PBE gives Be<sub>2</sub>MoC<sub>2</sub> [P6<sub>3</sub>/mmc] a mean atomic volume of 8.1 A^3/atom.

r²SCAN predicts that Ti5O8 [F-43m] has a mean atomic volume of 11.6 A^3/atom.

r2SCAN+rVV10 predicts that VO2F [C2] has a mean atomic volume of 12.0 A^3/atom.

r2SCAN+rVV10 predicts that HgBi<sub>2</sub>Se<sub>4</sub> [C2/m] has a mean atomic volume of 28.4 A^3/atom.

r2SCAN+D4 gives 3R-MoTe<sub>2</sub> [R3m] a mean atomic volume of 26.0 A^3/atom. As measured, MoTe2 (P63/mmc) has a volume of 24.96 Å³/atom (diffraction).

r2SCANh gives LiMgP [P63mc] a mean atomic volume of 18.0 A^3/atom.

r2SCAN+U predicts that TaCoBa<sub>2</sub>O<sub>6</sub> [C2/c] has a mean atomic volume of 13.3 A^3/atom.

r2SCAN+U predicts that CoKO<sub>2</sub> [P4<sub>1</sub>2<sub>1</sub>2] has a mean atomic volume of 15.3 A^3/atom. Experimentally, CoKO2 (P4/nmm) has a volume of 14.36 Å³/atom (diffraction).